First-principles data

PBE gives rhombohedral ordered Sc<sub>0.8</sub>Al<sub>0.2</sub>N in R-3m, rhombohedral (+2% (0001) biaxial strain) a volume of 11 Å³/atom. PW91 predicts that tetragonal ordered InP<sub>0.5</sub>As<sub>0.25</sub>Sb<sub>0.25</sub> in P-4m2, tetragonal (+0.75% (001) biaxial strain) has a volume of 29 Å³/atom. PBE gives Nd2Ir2O7 in Fd-3m (+4.5% biaxial strain in the (001) plane) a volume of 13 Å³/atom. PBEsol gives hexagonal CuCo in P-6m2, hexagonal a volume of 11 Å³/atom. SCAN gives face-centered cubic Ti a volume of 17 Å³/atom. Measurements on Ti (P63/mmc) find a volume of 17.66 Å³/atom (diffraction). PBE+D3(BJ) gives trigonal TiAsCl in P3m1, trigonal a volume of 20 Å³/atom. Stillinger-Weber (force field) predicts that rhombohedral HgCd<sub>6</sub>Te<sub>7</sub> in R3m, rhombohedral ([0001] axis strained uniaxially by -1.5%) has a volume of 34 Å³/atom. r2SCAN gives CsCl-type AlRu a volume of 13 Å³/atom. In experiments on AlRu (Pm-3m), the volume is 13.39 Å³/atom (diffraction). WC gives orthorhombic VWO<sub>4</sub> in Cmmm, orthorhombic ([100] axis strained uniaxially by +1.2%) a volume of 11 Å³/atom. GFN1-xTB (tight binding) gives tetragonal GeSi<sub>5</sub> in I-4m2, tetragonal (-0.5% (110) biaxial strain) a volume of 22 Å³/atom. revPBE gives trigonal ordered Mg<sub>0.5</sub>Hg<sub>0.5</sub>Se in P3m1, trigonal a volume of 30 Å³/atom. PET-OMAD-S (machine-learned potential) gives orthorhombic Sn<sub>2</sub>Cu<sub>5</sub>Ag in Pmm2, orthorhombic (+0.8% (001) biaxial strain) a volume of 15 Å³/atom. PBE predicts that Ho2Co12P7 in P-6 has a volume of 12 Å³/atom. rev-vdW-DF2 gives orthorhombic Sn<sub>4</sub>C<sub>3</sub>Ge in Amm2, orthorhombic a volume of 20 Å³/atom. PBE predicts that orthorhombic SnCuNi<sub>2</sub> in Ama2, orthorhombic (+1% (001) biaxial strain) has a volume of 14 Å³/atom. As measured, unstrained SnCuNi2 (Fm-3m) has a volume of 13.05 Å³/atom (diffraction). MACE-MPA-0 (machine-learned potential) gives tetragonal TaHf<sub>2</sub>YO<sub>8</sub> in I-4, tetragonal a volume of 12 Å³/atom.